First-principles data

Q: What does HSE give for K4TlF5 in #71?
A: The calculated least direct gap is 4.60 eV, the calculated band gap with spin-orbit coupling is 4.32 eV and the calculated least direct gap with spin-orbit coupling is 4.32 eV.

Q: What does HSE give for BPBr6 in #62?
A: The calculated least direct gap is 3.96 eV and the calculated band gap with spin-orbit coupling is 3.89 eV.

Task: estimate the r²SCAN result for Na4ThMo4O16 in #88.
Answer: calculated least direct gap 4.35 eV and calculated band gap with spin-orbit coupling 4.33 eV

Task: estimate the HSE result for C4H13GaN2 in #2.
Answer: calculated least direct gap 5.45 eV and calculated band gap with spin-orbit coupling 5.45 eV

In the lab, Ag1.5Cu1.5PS4 (alloy, Pmn21) shows a band gap of 2.37 eV (diffuse reflectance).
Q: What does HSE give for Ag3Cu3P2S8 in #1?
A: The calculated least direct gap is 2.50 eV and the calculated band gap with spin-orbit coupling is 2.34 eV.

Task: estimate the HSE result for Ti4O7 (tetratitanium heptoxide) in #1.
Answer: calculated least direct gap 1.28 eV

Q: What does HSE give for MgMnSe2 in #123?
A: The calculated least direct gap is 2.81 eV.

Task: estimate the r²SCAN result for Ag7Te6F31 in #1.
Answer: calculated least direct gap 3.59 eV and calculated band gap with spin-orbit coupling 3.49 eV

Q: What does HSE give for Bi2MnGeS6 in #146?
A: The calculated least direct gap is 1.32 eV and the calculated band gap with spin-orbit coupling is 1.19 eV.

Task: estimate the HSE result for K2VSeS2 in #2.
Answer: calculated least direct gap 2.13 eV and calculated band gap with spin-orbit coupling 1.94 eV

Task: estimate the HSE result for K2MnBr2F2 in #139.
Answer: calculated least direct gap 5.53 eV

Q: What does HSE give for Ba4Mn3AmO12 in #166?
A: The calculated least direct gap is 2.90 eV.